## Pb4MgSeTe4 (space group #139)
HSE06 hybrid DFT results
theoretical band gap: 1.34 eV

## CH4N2Se (space group P4/nmm), at 2 GPa
HSE06+D3 results
theoretical smallest direct gap: 4.778 eV
hole mass (harmonic mean over directions): 1.561 m_e

## In2S2Te (space group #160), -2.25% uniaxial strain along [0001]
r²SCAN+D3(BJ) results
lattice constant a: 3.928 Å
lattice constant c: 27.85 Å
density: 5.638 g/cm³
mean distance to the nearest neighbour: 2.712 Å
shortest distance from Te to its first shell of neighbours: 2.816 Å
longest distance from Te to its first shell of neighbours: 2.816 Å

## UPO (space group #129)
HSE06 hybrid DFT results
remark: doubtful
density of states within about 0.2 eV of the Fermi level: 0.209 states/eV per atom
spin polarisation near the Fermi level: 25.86 %

## Cs2BiSbO4 (space group #5)
GGA-PBEsol results
volume: 23.6 Å³/atom

## ZrSi6C3Ge4 (space group Cm)
SevenNet-0 (machine-learned potential) results
remark: doubtful: it relaxed to a cell whose proportions differ from the given one's by over 8%
shear modulus (Hill average): 27.68 GPa
Young's modulus (Hill average): 76.61 GPa
Poisson's ratio (Hill average): 0.384
longitudinal speed of sound in a polycrystal: 5.631 km/s
transverse speed of sound in a polycrystal: 2.446 km/s
elastic Debye temperature: 333.3 K

## W2Si3C5 (space group #44), +1.5% uniaxial strain along [010]
MACE-MPA-0 (machine-learned potential) results
energy relative to the unstrained cell: 1.582 meV/atom
uniaxial stress, positive in tension: 2.906 GPa

## La2Li3AlSn4 (space group P-4m2), on the lattice of La2Ag3AlSn4
HSE06 hybrid DFT results
density of states within about 0.2 eV of the Fermi level: 0.102 states/eV per atom

## L10 CoPt (space group P4/mmm), +1% uniaxial strain along [001], other dimensions held
GGA-PBEsol results
net moment: 1.10 μB/atom
experimental value: unstrained CoPt (P4/mmm): net moment = 1.2 μB/atom

## Na2MnSnSe4 (space group I-4)
PBEsol+DMFT results
theoretical band gap: 1.55 eV

## Li2SrGeSe4 (space group #121), at 1.5 GPa
HSE06 hybrid DFT results
onset of strong absorption (10 per μm): 3.873 eV
reflectance at 589 nm: 17.55 %
refractive index at 589 nm: 2.442
extinction coefficient at 589 nm: 0.000
refractive index at 193 nm: 2.663
extinction coefficient at 193 nm: 1.774

## BaSrPbF6 (space group Imm2), -2% uniaxial strain along [100]
GGA-PBEsol results
volume: 17.3 Å³/atom

## MgAl2O4 (space group Cmcm)
r2SCAN meta-GGA results
remark: doubtful
hole mass (harmonic mean over directions): 1.206 m_e

## γ′-Co4N, at 16 GPa
GGA-PBEsol results
net moment: 1.20 μB/atom

## CoPtGeSi (space group #26)
PET-OMat-S (machine-learned potential) results
bulk modulus: 167 GPa

## As2NbTe3 (space group #164)
MS0 results
remark: doubtful: it includes the strain energy of another functional's geometry
energy of formation: 0.16 eV/atom